compound  symmetry  case  method  atomic volume [A^3/atom]  experiment
BeO  F-43m  at 2 GPa  vdW-DF3-opt1  7  BeO (P63mc) at ambient pressure: volume 6.90 Å³/atom (diffraction)
orthorhombic Pt5Ta  Cmmm  -  PET-MAD-S 1.6 (machine-learned potential)  16  -
Ca2Ta2O7  P-1  -  r2SCAN meta-GGA  15  Ca2Ta2O7 (Fd-3m): volume 12.67 Å³/atom (diffraction)
cubic Ni2ZnSb  Fm-3m  -  optB88-vdW  14  -
C54 TiSi2  -  +2.4% uniaxial deformation along [100]  r2SCAN meta-GGA  14  unstrained TiSi2 (Fddd): volume 14.14 Å³/atom (diffraction)
TiPd3  I4/mmm  -  r2SCAN meta-GGA  15  TiPd3 (Pm-3m): volume 13.94 Å³/atom (diffraction)
NbNi3  Pmmn  -2% uniaxial strain along [010]  PET-OMAD-S (machine-learned potential)  12  unstrained NbNi3 (Pmmn): volume 12.44 Å³/atom (diffraction)
hexagonal Pt6ZrSi4  P-6m2  -  PET-OMat-S (machine-learned potential)  16  -
rhombohedral Mg4SeTe3  R3m  -2.4% (0001) biaxial strain  DFT (PBEsol)  31  -
Ag2WTe4  I-42m  -  BEEF-vdW  34  -
Sr2O5I  C2  -  vdW-DF3-opt1  18  -
BaSrZn3O5  Amm2  -  HSE06 hybrid DFT  15  -
tetragonal InZnPt2Sr  I-4m2  -  optPBE-vdW  22  -
triclinic ICl3  P-1  at 6 gigapascals  r2SCAN+D4  24  ICl3 (P-1) at ambient pressure: volume 29.24 Å³/atom (123 K, diffraction)
cubic HgMg2Ge  Fm-3m  -  DFT-LDA  19  -
rhombohedral NbZrHfN2  R3m  -  HSEsol  13  -
Ti3Pt4  I4/mmm  -  r2SCAN+rVV10  16  -
PbCd2ZnSe4  Pm  -2.4% biaxial strain in the (001) plane  HSE06 hybrid DFT  28  -
orthorhombic Al3BP3N  Pmm2  -  DFT-LDA  15  -
tetragonal BeLi2SiTe4  I-4  -  HISS  27  -
monoclinic SnCdCu2S2Se2  C2  -  MACE-MPA-0 (machine-learned potential)  24  -
tetragonal In5PAs4  I-4m2  -  PET-OMAD-S+D3(BJ) (machine-learned potential)  27  -
Na2HgBi  Cmcm  -  HSE06 hybrid DFT  29  -
rhombohedral InTe  R3m  -  rev-vdW-DF2  36  InTe (Fm-3m): volume 29.22 Å³/atom (diffraction)